Calculated properties

## Pd3Te (space group Fm-3m)
r2SCAN results
reflectance trough wavelength: 430 nm
reflectivity at the bottom of the spectral dip: 40 %

## Sc6GeSe2S3 (space group C2/m)
r2SCAN results
ρ × λ (worst axis): 19.1 ×10⁻¹⁶ Ω m²

## orthorhombic perovskite CaCrO3
HSE06 results
size of the largest magnetic moment inside any chromium atomic sphere: 1.64 Bohr magnetons
experiment: ordered moment 1.38 μB (orthorhombic GdFeO3-type perovskite, powder, for Cr, 1.8 K, zero-field muon spin rotation)

## MnCo2 (space group I4/mmm)
r2SCAN results
d(log moment)/d(log volume): 0.38
bulk modulus (K): 177 GPa